DFT results

A freestanding sheet of TiBr2 (titanium dibromide) (No. 12) (1 layer) was studied in r2SCAN+D3(BJ), where its computed smallest direct gap equals 0.487 eV.

A freestanding sheet of MoReS4 (No. 8) (1 layer) was studied in r2SCAN+D3(BJ), where its computed smallest direct gap equals 0.724 eV.

A freestanding sheet of Nb2Mo2O11 (No. 166) (2 layers) was studied in MS2, where its computed smallest direct gap equals 2.561 eV.

Experiment gives bulk CuAlTe2 (I-42d) a band gap of 2.06 eV. A freestanding sheet of CuAlTe2 (copper aluminum ditelluride) (No. 6) (1 layer) was studied in r2SCAN+D3(BJ), where its computed smallest direct gap equals 1.494 eV.

Experiment gives bulk CdBr2 (R-3m) a band gap of 4.47 eV. A freestanding sheet of 4H-cadmium bromide (2 layers) was studied in evGW0@PBEsol, where its computed smallest direct gap equals 5.364 eV.

Within HSE06, Pb2SnSeTe2 (No. 156) is found to have a computed smallest direct gap of 0.708 eV.

The (11-20) surface of BeZnS2 (No. 8) (5.4 Å film) was studied in MS1, where its computed smallest direct gap equals 2.944 eV.

The (11-20) surface of Li2TlAsI6 (R-3) (10.8 Å film) was studied in LDA, where its computed smallest direct gap equals 1.888 eV.

RbAuC2 (No. 123) was studied in HSE12+SOC, where its computed smallest direct gap equals 3.126 eV.

The (100) surface of CdHg2S3 (No. 44) (10.4 Å film) was studied in HSE06, where its computed smallest direct gap equals 1.661 eV.

Within HSE06, the (010) surface of In3Ga2As3Sb2 (Imm2) (4.3 Å film) is found to have a computed smallest direct gap of 1.038 eV.

Within HSE06+D3(BJ), a freestanding sheet of NbTeI3 (No. 13) (1 layer) is found to have a computed smallest direct gap of 1.498 eV.

Within HISS, a film with its surfaces parallel to the (110) planes of ordered Rb0.2K0.8F (about 11 Å thick ({321} on the underlying cubic axes), with Cs for the outermost K) is found to have a computed smallest direct gap of 6.744 eV.

Within HSE06, BaSrBiAt (No. 160) is found to have a computed smallest direct gap of 1.413 eV and a hole mass (harmonic mean over directions) of 0.436 m_e.

The (110) surface of KSrRhH6 (No. 216) (10.8 Å film) was studied in HISS, where its computed smallest direct gap equals 4.877 eV.

Ge3SiC4 (Cm) was studied in HSE12, where its computed smallest direct gap equals 0.673 eV.